Calculated properties

crystal	symmetry	system	functional	remark	result	observed
orthorhombic Li3NbS2Se2	No. 35	-	PBEsol+DMFT	-	theoretical E_g 2.67 eV	-
Zn2Cd2S2SeTe	C2	-	DFT-PBEsol	-	median photon energy of the optical transitions 4.909 eV	-
monoclinic NiC2O4	No. 14	-	DFT-PBEsol	-	E_f -1.06 eV atom⁻¹	formation enthalpy -855.1 kJ/mol (powder)
tetragonal VRu4Ge3	No. 139	-	PET-OMat-S (machine-learned potential)	without LO-TO splitting	highest phonon wavenumber at q = 0 (without LO–TO splitting) 304 1/cm	-
Pb4HgSe5	R-3m	-	WC	doubtful: it includes the strain energy of another functional's geometry	E_f -0.54 eV atom⁻¹	-
cubic PbS	No. 221	pressure: 1.5 GPa	vdW-DF3-opt1	-	volume per atom 22.9 A^3/atom	PbS (Fm-3m) at ambient pressure: volume 26.06 Å³/atom (250 K, diffraction)
monoclinic SiO2	No. 14	(100) plane strained biaxially by -2.25%, remaining dimensions unchanged	DFT-PBEsol	-	softest optical mode frequency at q = 0 (negative if unstable) 20.35 1/cm; average high-frequency dielectric constant 2.178; isotropically averaged refractive index n(λ → ∞) 1.476	unstrained SiO2 (amorphous): refractive index 1.458 (visible); unstrained SiO2 (phase not stated): electronic permittivity 2.3 (from n squared)
UMo4Al8	I4/mmm	-	MACE-MPA-0 (machine-learned potential)	-	E_f -0.18 eV atom⁻¹	-
monoclinic RhCu11	No. 12	-	DFT-r2SCAN	-	compression modulus 171 GPa	-
orthorhombic CoB	No. 62	(100) plane strained biaxially by +1.5%, remaining dimensions unchanged	DFT-r2SCAN	-	density of electronic states g(E) within roughly 0.2 eV on either side of the Fermi level 0.182 states/eV per atom; elastic strain energy 7.827 meV atom⁻¹; average in-plane stress (tensile positive) 10.92 GPa	-
InBSbAs	Pmm2	-	TASK	-	density of electronic states g(E) within roughly 0.4 eV on either side of the Fermi level 0.108 states/eV per atom	-
cubic ReMn2Ga	No. 225	-	r²SCAN+rVV10	-	average Fermi velocity 2.734 10⁵ m/s	-